Computed values

Q: What does GW (G0W0@PBEsol) give for YTaN2O [#26]?
A: The theoretical band gap is 2.32 eV.
Experiment gives YTaN2O (alloy, Pnma) a band gap of 2.1 eV (diffuse reflectance).

Task: estimate the HSE06 result for HfZrSnC [P-3m1].
Answer: theoretical band gap 0.00 eV

Task: estimate the PBEsol+DMFT result for LaNiO4 [#2].
Answer: theoretical band gap 1.34 eV

Task: estimate the LMBJ result for NaInS2 [#164].
Answer: theoretical band gap 3.34 eV
When NaInS2 (R-3m) is measured, the band gap is 2.3 eV.